Calculated properties

vdW-DF-cx predicts that layered LiNbO₂ (at 16 GPa) has a calculated minimum direct energy gap of 1.716 eV.
GW (G₀W₀@PBE) predicts that zinc blende BP [F-43m, no. 216] (+2.4% uniaxial strain along [001], other dimensions held) has a calculated minimum direct energy gap of 4.178 eV. Measurements on BP (F-43m) find a smallest direct gap of 4.25 eV (film, photo- and electroreflectance).
HSE06@PBE predicts that cubic perovskite KMgF₃ has a calculated minimum direct energy gap of 9.834 eV.
GW (G₀W₀@PBEsol) gives cristobalite-type BAsO₄ a calculated minimum direct energy gap of 8.150 eV.